Formula  Space group  System  lab value  Functional  Calculated bandgap energy [eV]
CsCl-type MgO  -  -  MgO (phase not stated): band gap = 7.8 eV (bulk value, approximate)  r²SCAN  3.49
In$_{4}$BiSb$_{3}$  P$\bar{4}$3m, cubic  +2.4% uniaxial strain along [001]  -  HSE06  0.00
ordered InAs$_{0.5}$Sb$_{0.5}$  P3m1, trigonal  -  InAs0.5Sb0.5 (alloy, zinc blende, F-43m): band gap = 0.11 eV (film, 5 K, magneto-infrared transmission)  TASK  0.00
brownmillerite Sr$_{2}$In$_{2}$O$_{5}$  -  +2.4% biaxial strain in the (100) plane, other dimensions held  -  HSE06  2.24
rhombohedral Al$_{4}$C$_{3}$  -  -  band gap = 2.3 eV (single crystal, optical absorption)  HSE06  2.16
Mg$_{2}$ScPd$_{2}$  C2/m, monoclinic  +1.6% uniaxial strain along [001]  -  HSE06  0.00
TiAu$_{2}$  I4/mmm, tetragonal  +2.4% uniaxial strain along [100]  -  HSE06  0.00
Sr$_{2}$Ca$_{4}$TeSe$_{5}$  C2/m, monoclinic  -  -  HSE06  2.68
CsLaIn$_{2}$I$_{6}$  R3, rhombohedral  +0.8% biaxial strain in the (0001) plane  -  HSE06  3.06
BeZnSe2  P-4m2  +2% uniaxial strain along [001]  -  r²SCAN  2.93
LaCo$_{3}$B$_{2}$  P6/mmm, hexagonal  -  -  LDA+U  0.00
ordered Sc$_{0.5}$Al$_{0.5}$N  P4/mmm, tetragonal  -2.4% biaxial strain in the (001) plane  -  HSE06  1.71